{"formula": "Mg4HgZnTe6", "sg": "P3m1", "xc": "B3LYP", "calculated band gap [eV]": 1.67}
{"formula": "LuMoN3", "sg": "Ama2", "xc": "DFT-r2SCAN", "lowest zone-centre optic mode frequency (negative when imaginary) [cm^-1]": 74.91, "κl,avg (300 K) [W/m·K]": 5.887, "isotopically pure lattice thermal conductivity κ_pure at room temperature, averaged over x, y and z [W/m·K]": 5.921}
{"formula": "cubic barium ruthenium zinc oxide (Ba2RuZnO6)", "sg": "Fm-3m, cubic", "xc": "DFT-HSE06", "remark": "not the ground state; doubtful", "calculated band gap [eV]": 0.55}
{"formula": "delta-TaNO", "xc": "DFT-HSE06", "calculated band gap [eV]": 2.59, "experiment": "TaNO (P21/c): band gap 2.5 eV (approximate value)"}
{"formula": "tetragonal Cs2TiBr5I", "sg": "I4mm, tetragonal", "case": "(110) biaxial strain, ε = +0.5%", "xc": "PET-MAD-S 1.6 (machine-learned potential)", "V/N [Å³/atom]": 36.5}
{"formula": "tetragonal barium strontium aluminum oxide (BaSr2AlO)", "sg": "P4/mmm, tetragonal", "xc": "SevenNet-0 (machine-learned potential)", "Hill-averaged shear modulus GH [GPa]": 19.03, "Hill Young's modulus EH [GPa]": 48.71, "stiffness matrix element C11 [GPa]": 58.23, "stiffness matrix element C12 [GPa]": 29.88, "stiffness matrix element C13 [GPa]": 23.53, "stiffness matrix element C33 [GPa]": 61.76}
{"formula": "orthorhombic yttrium nickel boride (YNiB2)", "sg": "Amm2, orthorhombic", "case": "uniaxially strained by +2.25% along [100]", "xc": "HSEsol", "lowest zone-centre optic mode frequency (negative when imaginary) [cm^-1]": 138.4}
{"formula": "hexagonal silver boride (Ag2B)", "sg": "P6_3/mmc, hexagonal", "xc": "DFT-r2SCAN", "basal-plane resistivity due to electron-phonon scattering at room temperature [μΩ-cm]": 10.84, "ρc (phonon-limited, 300 K) [μΩ-cm]": 12.26, "electron-phonon coupling constant λ": 0.495, "electron mean free path at room temperature [nm]": 8.873}
{"formula": "tetragonal calcium gold palladium germanide (CaAuPdGe2)", "sg": "I-4m2, tetragonal", "xc": "PET-OMat-S (machine-learned potential)", "formation energy from the elements [eV/atom]": -0.57}
{"formula": "Y3CdAl3Ge2", "sg": "P-62m", "xc": "HSE03", "electronic DOS in a window of about ±0.2 eV centered on the Fermi energy [states/eV per atom]": 0.300}
{"formula": "hexagonal barium disilicide", "sg": "P6/mmm, hexagonal", "case": "uniaxially strained by +0.5% along [11-20]", "xc": "DFT-r2SCAN", "V/N [Å³/atom]": 25.1, "experiment": "unstrained BaSi2 (P6/mmm): volume 26.87 Å³/atom (diffraction)"}
{"formula": "TiMn2Ga", "sg": "Fm-3m", "case": "on the lattice of WMn2Ga", "xc": "DFT-PBEsol", "electronic DOS in a window of about ±0.2 eV centered on the Fermi energy [states/eV per atom]": 0.555, "Fermi-surface average of vF [10⁵ m/s]": 1.972, "spin polarisation of the electronic states near the Fermi level [%]": -84.75, "largest local magnetic moment (spin contribution) [Bohr magnetons]": 1.747}